AM05 gives HfNi4Au (F-43m) a volume of 12.6 Å³/atom.

WC predicts that TaRh (P4/nmm) (remark: doubtful) has a mean Fermi velocity of 3.811 10⁵ m/s.

SevenNet-0 (machine-learned potential) predicts that Cd5HgSe3Te3 (Pm) (remark: without LO-TO splitting) has a highest zone-center phonon of 165 cm-1.

r2SCAN+D3(BJ)-ATM gives C6H6O4 (P2_1) (external pressure of 4 GPa) a volume of 7.8 Å³/atom. When C6H6O4 (P21) at ambient pressure is measured, the volume is 9.73 Å³/atom (173 K, diffraction).

rMS-RPBEl gives MoCu2B4 (Immm) (+2.25% uniaxial strain along [010]) a density of states within about 0.2 eV of the Fermi level of 0.552 states/eV per atom.

PET-MAD-S 1.6 (machine-learned potential) predicts that Al2CuInO4 (P-6m2) has a lowest optical phonon at the zone centre (negative if imaginary) of 64.30 cm⁻¹.

PBEsol predicts that HgK2SiTe4 (I-42m) has a formation energy of -0.51 eV/atom.

PBEsol gives CsMg2Cd2As3 (P-4m2) a theoretical smallest direct gap of 0.722 eV.

r2SCAN gives ZnFeMnW (F-43m) (using the WMnFeAl cell parameters) a density of states within about 0.2 eV of the Fermi level of 0.596 states/eV per atom, a mean Fermi velocity of 2.577 10⁵ m/s, a spin polarisation near the Fermi level of -10.94 % and a largest spin moment on one atom of 3.095 μB.

HSEsol predicts that TaSe5 (Cmcm) (biaxially strained by -1% in the (100) plane) has a density of states within about 0.4 eV of the Fermi level of 0.271 states/eV per atom.

HSE06 predicts that CrMnAl2 (P4/mmm) (remark: doubtful) has a volume of 15.3 Å³/atom.

MACE-MPA-0 (machine-learned potential) predicts that In3B2PAs4 (Imm2) has a shear modulus (Hill average) of 17.45 GPa, a Young's modulus (Hill average) of 48.17 GPa, a Poisson's ratio (Hill average) of 0.380, a Vickers hardness (empirical estimate) of 2.635 GPa, a longitudinal speed of sound in a polycrystal of 4.144 km/s and a transverse speed of sound in a polycrystal of 1.824 km/s.